Computed values

GaNaS2 (P-3m1) by TASK -> harmonic mean of the directional hole effective masses 0.605 mₑ
GaIn3N5Y (R3m), with the lattice vectors of ScIn3GaN5 by GW (G₀W₀@HSE06) -> theoretical E_g (direct) 1.383 eV
CuRhScZr (F-43m), under biaxial strain of +2.25% in the (001) plane by PET-OMAD-S (machine-learned potential) (remark: without LO-TO splitting) -> highest optical phonon frequency at Γ 246 1/cm
Sb2TeY3 (P-3m1) by r²SCAN -> frequency of the lowest Γ-point optical mode (negative values denote imaginary frequencies) 79.55 1/cm
LuZr3 (P-6m2) by LDA -> E_f 0.01 eV per atom
BaNi3 (R-3m), +1% strain applied along the [0001] axis by r2SCAN+rVV10 -> electronic density of states near the Fermi level (within about 0.2 eV) 0.808 states/eV per atom, Fermi-surface average of v_F 3.175 10⁵ m/s, E_strain 0.785 meV per atom, tension-positive uniaxial stress 1.295 GPa
ScSb (P63/mmc), at 0.5 GPa by r²SCAN -> resistivity ρ at 300 K 21.6 uOhm cm
Al3GaGe4Pt4 (P-43m) by GGA-PBEsol -> ω_max(Γ) of the simulation cell 272.1 1/cm, enthalpy of mixing ΔH_mix from the F-43m end members PtGaGe and PtAlGe -0.777 meV per atom
MgSiAs2 (Pna21) by r²SCAN -> frequency of the lowest Γ-point optical mode (negative values denote imaginary frequencies) 66.22 1/cm, mean clamped-ion dielectric constant 8.591, static refractive index n(0) averaged over directions 2.931
ZrNbSn2Sb2 (P4mm) by PET-OMat-S (machine-learned potential) -> frequency of the lowest Γ-point optical mode (negative values denote imaginary frequencies) 77.75 1/cm
Ge5S2Te3 (Cm) by GGA-PBEsol -> electron effective mass m* 0.17 mₑ
Ag2CaTe2 (P-3m1) by GGA-PBEsol -> Debye temperature Θ_D from the average sound velocity 168.5 K
alpha-B by BLYP -> cell volume per atom 7.7 Å³ per atom; vs measured: volume 7.32 Å³/atom (diffraction)
Lu2AsBi (R-3m) by HSE06 -> electronic density of states near the Fermi level (within about 0.2 eV) 0.116 states/eV per atom
AsIrTe (Pmn21), ε_biax = +2% in the (100) plane, all other strains zero by r²SCAN (remark: doubtful: the gap is so narrow that the bands may be crossed or inverted) -> theoretical band gap E_g 0.03 eV
CuNiSb2Sr2 (P-6m2) by r²SCAN -> a-axis length 4.406 Å, cell length c 9.191 Å, crystal density 5.815 g/cm^3, mean NN distance 2.829 Å, d_min(Cu–first shell) 2.544 Å, longest Cu bond length in the first coordination shell 2.544 Å